Calculated properties

O4RuTi in P-421m, +0.5% uniaxial strain along [001] by DFT (r2SCAN) => density of states within about 0.4 eV of the Fermi level 0.471 states/eV per atom
BaCaNb2O6 in Pmm2 by DFT-PBEsol => density of states within about 0.2 eV of the Fermi level 0.247 states/eV per atom
Cd5HgS5Se in P31m by PBEsol+D3 => theoretical smallest direct gap 0.953 eV
ordered InTe0.6S0.4 in I4/mmm, -3% uniaxial strain along [100] by DFT-PBEsol => density of states within about 0.2 eV of the Fermi level 0.398 states/eV per atom, energy relative to the unstrained cell 3.024 meV/atom, uniaxial stress, positive in tension -1.253 GPa
Al3AsNP in P3m1 by PET-OMat-S (machine-learned potential) => lowest optical phonon at the zone centre (negative if imaginary) 71.62 cm⁻¹
rhombohedral GeSe in R3m by DFT (r2SCAN) => volume 23 Å³/atom; vs lab value: GeSe (Pnma): volume = 22.91 Å³/atom (diffraction)
ordered Cd0.5Hg0.5Br2 in P-4m2 by GW (G₀W₀@PBE) => theoretical band gap 3.1 eV
elpasolite-type AgCs2F6In, -3% uniaxial strain along [001] by MACE-MPA-0 (machine-learned potential) => volume 20 Å³/atom
In2GaAs3 in P3m1, +4.5% biaxial strain in the (0001) plane, other dimensions held by DFT-PBEsol (remark: without LO-TO splitting) => top optical phonon 230 cm-1
CdSe2Sn, two-dimensional structure, +3% uniaxial strain along a shortest lattice vector by DFT (r2SCAN) => hole mass (harmonic mean over directions) 0.693 m_e, energy relative to the unstrained cell 3.901 meV/atom, uniaxial stress, positive in tension 0.779 N/m
BiInO2Se in I4mm by SevenNet-0 (machine-learned potential) => energy of formation -1.1 eV/atom
CoCrGe2 in P21, -1% uniaxial strain along [001] by DFT-PBE => longest distance from Co to its first shell of neighbours 2.981 Å, mean transverse strain 0.310 %
trigonal Se in P3121 by optB88-vdW (remark: doubtful: it relaxed to a cell whose proportions differ from the given one's by over 8%) => bulk modulus 23 GPa; vs lab value: bulk modulus = 9.1 GPa (hexagonal, 298 K)
AuIn3Ni2 in Cccm, at 7.5 GPa by DFT (LDA) => density of states within about 0.4 eV of the Fermi level 0.420 states/eV per atom
CsCl-type CoSi by DFT (r2SCAN) => net moment 0.5 μB/atom
Pd3Rb2Se4 in Fddd, +0.5% uniaxial strain along [010] by DFT-PBEsol => energy relative to the unstrained cell 0.043 meV/atom, uniaxial stress, positive in tension 0.149 GPa
tetrataenite (FeNi) by DFT-PBE => volume 11 Å³/atom; vs lab value: volume = 11.49 Å³/atom (diffraction)
LaO3Sc in Pnma, on the lattice of LaLuO3 by DFT (r2SCAN) => mean electron mass 1.46 m_e
SbPF10 in P-1 by PBE+D3(BJ) => volume 14 Å³/atom
CeO in Fm-3m, -1% biaxial strain in the (111) plane by SevenNet-0 (machine-learned potential) => volume 15 Å³/atom
Hf2LaNaO6 in I-42m by PET-OMat-S (machine-learned potential) => lowest optical phonon at the zone centre (negative if imaginary) -121.3 cm⁻¹
SnSb2O6 in R3, R3 order with 45% unlike pairs by DFT (LDA) (remark: doubtful: it includes the strain energy of another functional's geometry) => energy of formation -1.6 eV/atom
Cd2Se3Zn in I-4m2, -3% biaxial strain in the (001) plane by Stillinger-Weber (force field) => volume 25 Å³/atom
ordered Mg0.4Zn0.6O in Cm, +4.5% shear strain between [010] and [001] by MACE-MPA-0 (machine-learned potential) => energy relative to the unstrained cell 2.992 meV/atom, shear stress 1.716 GPa
CoMo2Ni in P3m1 by DFT-PBEsol => energy of formation 0.2 eV/atom
B3GaN2P2 in Imm2 by PBE+D3(BJ) => longest distance from N to its first shell of neighbours 1.652 Å
Ni3RuSi8 in Cmmm by DFT-PBEsol => density of states within about 0.4 eV of the Fermi level 0.238 states/eV per atom
AlH2F in P4/mmm by DFT-PBEsol (remark: without LO-TO splitting) => top optical phonon 1954 cm-1
ZrNbF6 in Fm-3m, +3% biaxial strain in the (001) plane by PET-OMat-S (machine-learned potential) => volume 20 Å³/atom
MgBe2Zn3Se6 in P31m by PET-OMat-S+D3(BJ) (machine-learned potential) => elastic constant C44 26.20 GPa, Poisson's ratio (Hill average) 0.302, longitudinal speed of sound in a polycrystal 4.723 km/s, transverse speed of sound in a polycrystal 2.515 km/s, elastic Debye temperature 303.3 K
K5NaSe3 in P-62m by hybrid DFT (HSE06) => theoretical band gap 2.0 eV
MgHfO3 in R3c by SevenNet-0 (machine-learned potential) => volume 12 Å³/atom